First-principles data

Crystal	Symmetry	System	measured	Functional	Calculated smallest direct gap [eV]
HfC	R3m, no. 160	-	-	DFT (PBEsol)	0.669
WMoSTe3	P3m1, no. 156	-	-	DFT (PBE)	0.643
GeBi2Te4	-	sheet	-	r2SCAN meta-GGA	0.757
La2ScAlO6	R-3, no. 148	biaxially strained by +0.8% in the (0001) plane	-	DFT (PBEsol)	4.268
ordered W0.5Mo0.5Se2	Pmma, no. 51	-	W0.5Mo0.5Se2 (alloy, P63/mmc): smallest direct gap 1.56 eV (optical absorption at room temperature)	HSE06@PBE	1.506
wurtzite ZnTe	P6_3mc, no. 186	-1% uniaxial strain parallel to [0001]	ZnTe (P63mc): band gap 2.3 eV (nanostructure, micro-photoluminescence of single nanowires at room temperature)	r2SCAN meta-GGA	1.908
Li2WO4	Fd-3m, no. 227	-	-	HSE06@PBE	6.566
PbSnO3	P4mm, no. 99	pressurized to 4 GPa	PbSnO3 (Fd-3m) at ambient pressure: band gap 2.8 eV (powder, UV-vis diffuse reflectance)	GW (G0W0 from PBE)	3.989
SnHfO4	I4_1/a, no. 88	-	-	GW (G0W0 from PBE)	4.625
Pb2SnS2Se	Cm, no. 8	-	-	HSE06@PBE	0.620
MgZn2S2Se	P3m1, no. 156	-	-	DFT (PBEsol)	1.729
In3ScO6	R3	-	-	WC	2.227
SnSSe	-	two-dimensional (2D) nanosheet	-	HSE06@PBE	2.092
KTlAl2Cl8	Cmmm, no. 65	-	-	vdW-DF-cx	3.723
ScGa2BN4	Pm, no. 6	-	-	DFT (PBEsol)	2.516
Pb2P2S7	C2	-	-	HSE06@PBE	2.758